First-principles data

Compound & Space group & System & expt. & Theory & Remark & Result \\
\hline
HfTiFe$_{4}$Al$_{2}$ & #123 & 1/1 SL & - & r2SCAN & - & magnetic moment 0.24 μB/atom \\
KNaCu$_{2}$Se$_{2}$ & #164 & - & - & PET-OMAD-S (machine-learned potential) & - & volume 21.5 Å³/atom \\
ZrSeHI & - & ultrathin sheet, two monolayers stacked with a 180° twist, selenium above iodine & - & vdW-DF-cx & doubtful: the gap is so narrow that the bands may be crossed or inverted & calculated smallest direct gap 0.227 eV \\
D019 trititanium aluminide & - & - & volume = 16.72 Å³/atom (300 K, diffraction) & PBEsol & - & volume 16.1 Å³/atom \\
Ag2AlInSe4 & Pm & 1 + 1 superlattice & - & SCAN+rVV10 & - & density of states within about 0.4 eV of the Fermi level 0.054 states/eV per atom \\
Ag$_{4}$InGa & #12 & 2/2 SL & - & PBEsol & doubtful: the k-mesh, or the interpolation on it, may be too coarse & density of states within about 0.4 eV of the Fermi level 0.292 states/eV per atom \\
CaMg$_{2}$Se$_{3}$ & #164 & - & - & SCAN & - & hole mass (harmonic mean over directions) 0.437 m_e \\
ordered Ba0.5Sr0.5Se2Te & P-4, tetragonal & superlattice with 1/1 periodicity & - & r2SCAN & - & electron effective mass 0.76 m_e \\
TiRh$_{4}$ZnCdAl & #123 & 1/1 SL & - & PBEsol & - & volume 14.1 Å³/atom \\
BaSrCa2Ag2 & C2/m & 2 + 2 superlattice & - & r2SCAN & - & volume 35.7 Å³/atom \\
ZrNi$_{2}$Si$_{2}$ & #139 & - & volume = 13.61 Å³/atom (diffraction) & MACE-MPA-0 (machine-learned potential) & - & volume 13.8 Å³/atom \\
Nb$_{2}$NiRu & #123 & 1/1 SL & - & SCAN & - & calculated band gap 0.00 eV \\